## rhombohedral La₂Ag₁₇ in R3̄m, same cell size and shape as La₂Zn₁₇
DFT (r2SCAN) results
electronic density of states near the Fermi level (within about 0.4 eV): 0.415 states/eV per atom

## monoclinic Nb₂WVO₈ in C2/m, +1.6% biaxial (100) strain at constant perpendicular cell length
MACE-MPA-0 (machine-learned potential) results
remark: not the ground state; doubtful: it relaxed to a cell whose proportions differ from the given one's by over 8%
ΔE vs. the undeformed cell: 6.387 meV/atom
mean in-plane stress (negative in compression): 5.092 GPa

## hexagonal LaIr₅ in P6/mmm
DFT-PBEsol results
volume per atom: 17.5 A^3/atom
experimental value: volume 17.63 Å³/atom (diffraction)

## orthorhombic ordered Mg₀.₆Zn₀.₄Se in Immm
DFT-PBEsol results
remark: doubtful
electron effective mass: 0.23 m_0

## rhombohedral PbSnBr₆ in R3
r2SCAN+D3(BJ) results
remark: doubtful: it includes the strain energy of another functional's geometry
ΔEf: -1.08 eV/atom

## Cd2SnZnO4 in Pm, +1.2% biaxial strain in the (001) plane
r2SCAN+D3(BJ) results
volume per atom: 14.8 A^3/atom

## alpha-copper indium diselenide, at 1 gigapascals
SevenNet-l3i5 (machine-learned potential) results
min. optical phonon freq. at Γ (imag. as negative): 51.65 cm⁻¹

## orthorhombic Fe₄Co₃Pd in Cmmm
EAM (force field) results
shear modulus (VRH average): 65.87 GPa
Young's modulus (Voigt–Reuss–Hill average): 176.7 GPa
Poisson's ratio from the Hill-averaged bulk and shear moduli: 0.341
speed of sound (longitudinal, polycrystalline): 5.531 km s⁻¹
transverse wave speed cT in a polycrystalline solid: 2.714 km s⁻¹
elastic Debye temperature θD: 399.1 K